ThCoPb (P-62m); DFT (r2SCAN); density of states within about 0.2 eV of the Fermi level: 0.312 states/eV per atom
tetragonal ordered Sn$_{0.75}$Ge$_{0.25}$ (P$\bar{4}$m2, No. 115), -2.4% (001) biaxial strain, out-of-plane dimension fixed; DFT (PBE); density of states within about 0.2 eV of the Fermi level: 0.076 states/eV per atom; energy relative to the unstrained cell: 11.62 meV/atom; mean in-plane stress, positive in tension: -2.454 GPa
tetragonal InH$_{2}$F (P4/mmm, No. 123); optB88-vdW; density of states within about 0.2 eV of the Fermi level: 0.067 states/eV per atom
cubic Fe$_{2}$IrGa (Fm$\bar{3}$m, No. 225), at the lattice parameters of Fe$_{2}$CoGa; DFT (PBEsol); density of states within about 0.2 eV of the Fermi level: 1.064 states/eV per atom; mean Fermi velocity: 2.372 10⁵ m/s; spin polarisation near the Fermi level: -33.65 %; largest spin moment on one atom: 1.737 μB
tetragonal palladium diarsenide (I4/mmm, No. 139); DFT (PBEsol); density of states within about 0.2 eV of the Fermi level: 0.411 states/eV per atom; mean Fermi velocity: 7.919 10⁵ m/s
Ag3Au3GaSb (R3m), on the lattice of Ag3Cu3GaSb; DFT (PBEsol); density of states within about 0.2 eV of the Fermi level: 0.223 states/eV per atom
tetragonal Fe$_{2}$CoNi$_{2}$ (I4mm, No. 107), -2.4% [001] uniaxial strain; DFT (PBEsol); density of states within about 0.2 eV of the Fermi level: 1.052 states/eV per atom; spin polarisation near the Fermi level: -48.58 %; largest spin moment on one atom: 2.345 μB; energy relative to the unstrained cell: 4.113 meV/atom; uniaxial stress, positive in tension: -4.609 GPa
orthorhombic RuFe$_{5}$Pt$_{2}$ (Cmmm, No. 65); DFT (r2SCAN); density of states within about 0.2 eV of the Fermi level: 0.966 states/eV per atom; spin polarisation near the Fermi level: -47.72 %; largest spin moment on one atom: 3.100 μB
orthorhombic TiTa$_{2}$NbC$_{4}$ (Cmmm, No. 65), shear strain of +2.25% between the [100] and [001] directions; DFT (PBEsol); density of states within about 0.2 eV of the Fermi level: 0.335 states/eV per atom; energy relative to the unstrained cell: 4.913 meV/atom; shear stress: 6.539 GPa
monoclinic WReSnSe$_{6}$ (Cm, No. 8), biaxially strained by -2% in the (001) plane; PBE+D3(BJ); density of states within about 0.2 eV of the Fermi level: 0.359 states/eV per atom; energy relative to the unstrained cell: 7.084 meV/atom; mean in-plane stress, positive in tension: -2.687 GPa
tetragonal NbCo$_{2}$Al (P4/mmm, No. 123); DFT (LDA); density of states within about 0.2 eV of the Fermi level: 1.086 states/eV per atom; mean Fermi velocity: 2.616 10⁵ m/s; largest spin moment on one atom: 0.000 μB; vs experimental value: NbCo2Al (Fm-3m): ordered moment = 0.67 μB (for Co)
tetragonal BaNi$_{2}$PAs (I4mm, No. 107), biaxially strained by +0.5% in the (001) plane; DFT (PBEsol) (remark: doubtful: the k-mesh, or the interpolation on it, may be too coarse); density of states within about 0.2 eV of the Fermi level: 0.745 states/eV per atom
trigonal Ru$_{2}$Ni (P$\bar{3}$m1, No. 164); LAK; density of states within about 0.2 eV of the Fermi level: 1.366 states/eV per atom; mean Fermi velocity: 3.741 10⁵ m/s
cubic Cd$_{3}$In (Pm$\bar{3}$m, No. 221); DFT (LDA); density of states within about 0.2 eV of the Fermi level: 0.330 states/eV per atom; mean Fermi velocity: 14.82 10⁵ m/s
hexagonal CuFeP (P$\bar{6}$2m, No. 189); DFT (LDA); density of states within about 0.2 eV of the Fermi level: 0.581 states/eV per atom; spin polarisation near the Fermi level: -4.66 %; largest spin moment on one atom: 1.838 μB
NaCl-type yttrium monoselenide; DFT (r2SCAN); density of states within about 0.2 eV of the Fermi level: 0.495 states/eV per atom; mean Fermi velocity: 8.569 10⁵ m/s; shear modulus (Hill average): 35.32 GPa; Young's modulus (Hill average): 93.00 GPa; elastic constant C11: 204.7 GPa; elastic constant C12: 24.36 GPa
trigonal ordered Sn$_{0.125}$Si$_{0.875}$ (P3m1, No. 156); GFN1-xTB (tight binding); density of states within about 0.2 eV of the Fermi level: 0.088 states/eV per atom
monoclinic ordered Hf$_{0.5}$Zr$_{0.25}$Ti$_{0.25}$N (Cm, No. 8), +3% (010) biaxial strain, out-of-plane dimension fixed; DFT (PBEsol); density of states within about 0.2 eV of the Fermi level: 0.379 states/eV per atom; mean in-plane stress, positive in tension: 17.13 GPa
trigonal NiAl$_{2}$ (P$\bar{3}$m1, No. 164); DFT (r2SCAN); density of states within about 0.2 eV of the Fermi level: 0.376 states/eV per atom
tetrataenite (NiFe); LAK; density of states within about 0.2 eV of the Fermi level: 0.582 states/eV per atom; mean Fermi velocity: 5.297 10⁵ m/s; spin polarisation near the Fermi level: -59.02 %; largest spin moment on one atom: 3.006 μB; vs experimental value: Fe0.5Ni0.5 (alloy, Fm-3m): ordered moment = 2.6 μB (for Fe, neutron diffraction and magnetometry)
rhombohedral PtCuOSe (R3m, No. 160), biaxially strained by -1% in the (10$\bar{1}$0) plane; DFT (PBEsol); density of states within about 0.2 eV of the Fermi level: 0.616 states/eV per atom; energy relative to the unstrained cell: 1.244 meV/atom; mean in-plane stress, positive in tension: -1.459 GPa
RuCoAl2 (P4/mmm), at 6 GPa; DFT (PBE); density of states within about 0.2 eV of the Fermi level: 0.541 states/eV per atom; mean Fermi velocity: 4.034 10⁵ m/s
orthorhombic TiW (Cmmm, No. 65), biaxially strained by +1% in the (010) plane; DFT (PBE); density of states within about 0.2 eV of the Fermi level: 1.444 states/eV per atom; mean Fermi velocity: 3.918 10⁵ m/s; energy relative to the unstrained cell: 2.487 meV/atom; mean in-plane stress, positive in tension: 2.508 GPa
Cu2Sb-type manganese aluminum germanide; SCAN; density of states within about 0.2 eV of the Fermi level: 0.343 states/eV per atom; spin polarisation near the Fermi level: 25.78 %; largest spin moment on one atom: 2.247 μB; vs experimental value: ordered moment = 1.7 μB (Cu2Sb type, for Mn, M(I) site)
tetragonal BaFe$_{2}$PAs (I4mm, No. 107), biaxially strained by +3% in the (110) plane; PW91; density of states within about 0.2 eV of the Fermi level: 0.600 states/eV per atom
trigonal AuGaBi$_{2}$ (P3m1, No. 156); DFT (PBE); density of states within about 0.2 eV of the Fermi level: 0.496 states/eV per atom
TaTiWMo (Pmmn), +3% uniaxial strain along [100], other dimensions held; DFT (r2SCAN); density of states within about 0.2 eV of the Fermi level: 0.988 states/eV per atom; energy relative to the unstrained cell: 13.12 meV/atom; uniaxial stress, positive in tension: 8.806 GPa
W2Mo3 (C2/m), -1% uniaxial strain along [001]; DFT (LDA); density of states within about 0.2 eV of the Fermi level: 0.583 states/eV per atom
trigonal Ge$_{2}$SbGaTe$_{5}$ (P3m1, No. 156), biaxially strained by -1% in the (0001) plane; rev-vdW-DF2; density of states within about 0.2 eV of the Fermi level: 0.320 states/eV per atom; energy relative to the unstrained cell: 1.480 meV/atom; mean in-plane stress, positive in tension: -0.695 GPa
rhombohedral Mg$_{6}$As$_{3}$Bi (R$\bar{3}$m, No. 166), biaxially strained by +1.5% in the (0001) plane; rSCAN; density of states within about 0.2 eV of the Fermi level: 0.138 states/eV per atom
VReS2Te2 (P-6m2); PBE+D3(BJ); density of states within about 0.2 eV of the Fermi level: 0.533 states/eV per atom
IrPdSi2 (Pmn21), -1.5% biaxial strain in the (001) plane; DFT (PBEsol); density of states within about 0.2 eV of the Fermi level: 0.184 states/eV per atom; energy relative to the unstrained cell: 7.413 meV/atom; mean in-plane stress, positive in tension: -5.492 GPa